{"formula": "La2Ni2O5", "sg": "C2/c", "xc": "N12", "remark": "doubtful: it includes the strain energy of another functional's geometry", "ΔH_f [eV atom⁻¹]": -2.20}
{"formula": "AlC4Ta2Ti", "sg": "P2/m", "case": "neutral titanium on the aluminum site (TiAl), 32-site supercell", "xc": "r²SCAN", "mean density of states in a window of roughly ±0.4 eV centred on E_F [states/eV per atom]": 0.230}
{"formula": "N2RbV", "sg": "Fd-3m", "case": "arsenic at the nitrogen position (As_N), 1 out of 16", "xc": "LDA", "remark": "doubtful: it includes the strain energy of another functional's geometry", "substitution energy E_sub [eV]": 2.50}
{"formula": "Pb3Se2Te(11-20) surface", "sg": "P-3m1", "case": "4.4 Å thick", "xc": "PBEsol", "ionization energy [eV]": 4.78}
{"formula": "As4CaLi2Zr", "sg": "P4mm", "case": "neutral arsenic on the lithium site (AsLi), pure-element reservoirs, 32-atom supercell", "xc": "PET-OMat-S (machine-learned potential)", "formation energy [eV]": 1.41}
{"formula": "MnO4Ti(001) surface", "sg": "P2/c", "case": "7.3 Å thick", "xc": "r²SCAN", "remark": "not the ground state", "surface energy γ [J/m²]": 1.55}
{"formula": "NdPd3S4", "sg": "Pm-3n", "case": "neutral hydrogen interstitial (H_i), 32-site supercell", "xc": "PBEsol", "mean density of states in a window of roughly ±0.4 eV centred on E_F [states/eV per atom]": 0.792, "spin polarization around the Fermi energy [%]": 63.11, "M_tot per cell [Bohr magnetons]": 12.3, "maximum local spin moment [Bohr magnetons]": 3.091}
{"formula": "AuBaSc", "sg": "P4/nmm", "case": "lutetium at the scandium position (LuSc), 1 out of 8", "xc": "r2SCAN+SOC", "substitution energy E_sub [eV]": -0.02}
{"formula": "BiIn2Ti5(100) surface", "sg": "I4/mmm", "case": "6.3 Å thick", "xc": "r²SCAN", "mean density of states in a window of roughly ±0.2 eV centred on E_F [states/eV per atom]": 1.189}
{"formula": "Ruddlesden-Popper O4SnSr2", "sg": "I4/mmm", "xc": "PBEsol0", "computed bandgap [eV]": 5.15, "observed": "O4SnSr2 (Cmce): optical gap 4.6 eV (roughly, at an unstated temperature, by optical absorption)"}
{"formula": "KTiPSe5", "sg": "P-1", "case": "neutral P-on-Se antisite (site 4 of 4), 32-atom cell", "xc": "HISS", "computed widest band gap in the vicinity of the Fermi level [eV]": 1.735, "computed ε(lowest unoccupied) − ε(highest occupied) [eV]": 1.735, "M_tot per cell [Bohr magnetons]": 1, "maximum local spin moment [Bohr magnetons]": 0.375}
{"formula": "Br4NbOTl", "sg": "C2", "xc": "rVV10", "computed bandgap [eV]": 1.01}
{"formula": "LaSeTeTl(11-20) surface", "sg": "R3m", "case": "4.5 Å thick", "xc": "rSCAN", "ionization energy [eV]": 5.19}
{"formula": "KGeF2Cl", "sg": "P21/m", "case": "(010) surface, 5.9 Å film", "xc": "PBEsol", "electron affinity χ [eV]": 2.32}
{"formula": "AuLa2Rh2", "sg": "Cmmm", "xc": "AM05", "mean density of states in a window of roughly ±0.4 eV centred on E_F [states/eV per atom]": 0.628}
{"formula": "HfO8SrV2", "sg": "P-1", "case": "neutral oxygen vacancy defect (Va_O) (site 2 of 3), 36-site supercell", "xc": "HSE06", "mean radial shift ⟨Δr⟩ of the defect's first neighbours (negative if inward) [Å]": 0.341, "maximum displacement of a host atom from its unrelaxed position [Å]": 0.497}
{"formula": "Al4In2P5Sb", "sg": "P3m1", "case": "neutral aluminum vacancy defect (VAl) (site 1 of 4), pure-element reservoirs, 36-atom supercell", "xc": "PBEsol", "formation energy [eV]": 1.70}
{"formula": "Cd3Hg2S2Te3(11-20) surface", "sg": "R3m", "case": "8.8 Å thick", "xc": "r²SCAN", "ionization energy [eV]": 5.56}
{"formula": "N2WZn", "sg": "P63mc", "case": "silicon at the nitrogen position (SiN) (6-fold site), 25% Si-doped", "xc": "LDA", "mean density of states in a window of roughly ±0.4 eV centred on E_F [states/eV per atom]": 0.349}
{"formula": "AlN7Sc4Y2", "sg": "R-3m", "case": "neutral yttrium vacancy defect (VY), 42-site supercell", "xc": "r²SCAN", "remark": "doubtful", "M_tot per cell [Bohr magnetons]": 0.199, "maximum local spin moment [Bohr magnetons]": 0.044}
{"formula": "rutile GeO2", "xc": "PBEsol", "median photon energy of the optical transitions [eV]": 10.02}
{"formula": "Pt2Se7TeTi2", "sg": "Pm", "case": "neutral selenium vacancy defect (VSe) (site 6 of 7), pure-element reservoirs, 24-atom supercell", "xc": "HSE06", "remark": "doubtful: it includes the strain energy of another functional's geometry", "formation energy [eV]": 1.81}
{"formula": "PtRh2Ru(100) surface", "sg": "I4/mmm", "case": "5.7 Å thick", "xc": "HSE06", "mean density of states in a window of roughly ±0.2 eV centred on E_F [states/eV per atom]": 0.865}
{"formula": "AgInTe2", "sg": "I-42d", "case": "gold at the silver position (AuAg), 1 out of 8", "xc": "HSE06", "remark": "doubtful: it includes the strain energy of another functional's geometry", "substitution energy E_sub [eV]": 0.34}